## monoclinic RbLaTiS4 [P21/m]
r2SCAN+rVV10 results
field gradient Vzz (Rb): 1.93 ×10²¹ V/m²
field gradient's asymmetry (Rb): 0.34
quadrupole coupling size (Rb): 6.23 MHz
highest NQR line (Rb): 3.17 MHz
field gradient Vzz (La): 9.88 ×10²¹ V/m²
field gradient's asymmetry (La): 0.47

## tetragonal Ag4SnSb [P4mm]
r²SCAN results
states at the Fermi level per eV per atom of its element (Ag 4d): 0.056
states at the Fermi level per eV per atom of its element (Sn 5s): 0.053
states at the Fermi level per eV per atom of its element (Sn 5p): 0.55
states at the Fermi level per eV per atom of its element (Sb 5s): 0.024
states at the Fermi level per eV per atom of its element (Sb 5p): 0.59

## orthorhombic La2HfVN5 [Cmc21]
r²SCAN results
electron density of states mass: 0.69 m_e
effective density of conduction states at 300 K: 1.4e+19 per cm³
distance to the next conduction band: 0.57 eV
hole mass: 1.1 m_e
hole density of states mass: 1.1 m_e
effective density of valence states at 300 K: 2.9e+19 per cm³

## Pd5Au2Al [I4/mmm]
r²SCAN results
mean interband ε2 from 800 to 2500 nm: 54

## tetragonal FeNi4Pt4 [I4/mmm]
r²SCAN results
resistivity times mean free path along worst axis: 9.57 ×10⁻¹⁶ Ω m²
spin polarisation of current: 40 %

## cubic K2CdVCl6 [Fm-3m]
HSE results
sizes of the largest moments within atomic spheres (V): 2.49 μB

## cubic CmO2 [Fm-3m]
r²SCAN results
interband ε2 (0.5 eV): 13
interband ε2 (0.75 eV): 3.5
interband ε2 (1 eV): 4.3
interband ε2 (1.25 eV): 1.6
interband ε2 (1.5 eV): 0.65
interband ε2 (2 eV): 3.2

## trigonal BaLaZn2Si2 [P-3m1]
r²SCAN results
states at the Fermi level per eV per atom of its element (Ba 5d): 1.11
states at the Fermi level per eV per atom of its element (La 5d): 1.32
states at the Fermi level per eV per atom of its element (La 4f): 0.070
states at the Fermi level per eV per atom of its element (Zn 3d): 0.010
states at the Fermi level per eV per atom of its element (Si 3p): 0.16

## trigonal Tl3SrCd2F9 [P-3m1]
r²SCAN results
distance to the next valence band: 0.02 eV

## tetragonal Pd3S [I-4]
r²SCAN results
formation energy: -0.2 eV per atom

## cubic Fe5Si3 [Im-3m]
r²SCAN results
permittivity at 633 nm (ε1): 14
permittivity at 633 nm (ε2): 35

## cubic ScNiPdAl [F-43m]
r²SCAN results
mean Bader charge (Sc): 1.58 e
mean Bader charge (Ni): -1.06 e
mean Bader charge (Pd): -1.74 e
mean Bader charge (Al): 1.22 e

## triclinic C24H20N2O12 [P-1]
r2SCAN+rVV10 results
formation energy: -0.5 eV per atom

## MgCdO2 [Cm]
r²SCAN results
bulk modulus: 113 GPa

## rhombohedral Tl2Zr3OF12 [R-3m]
r²SCAN results
volume: 14 Å³ per atom
measured: volume 14.28 Å³/atom (293 K, diffraction)

## tetragonal Sr2Pd4CuSn3 [P-4m2]
r²SCAN results
elastic constant (C11): 108 GPa
elastic constant (C12): 55.4 GPa
elastic constant (C13): 80.9 GPa
elastic constant (C33): 106 GPa
elastic constant (C44): 18.6 GPa
elastic constant (C66): 13.0 GPa